With PET-OMat-S (machine-learned potential), we obtain for Mg3Ba2Sb2O2 (space group No. 139) a volume of 23.3 Å³ per atom.
With PET-OMat-S (machine-learned potential), we obtain for UCu2Si2 (space group P4/nmm) a volume of 15.8 Å³ per atom. In experiments on UCu2Si2 (I4/mmm), the volume is 15.75 Å³/atom (diffraction).
With PBEsol, we obtain for Ag5Al2 (space group I4/mmm) (at 5 GPa) a volume of 15.5 Å³ per atom.
With HSE06, we obtain for SnAgFrCl2F4 (space group No. 5) (under biaxial strain of +0.8% in the (001) plane) a volume of 26.9 Å³ per atom.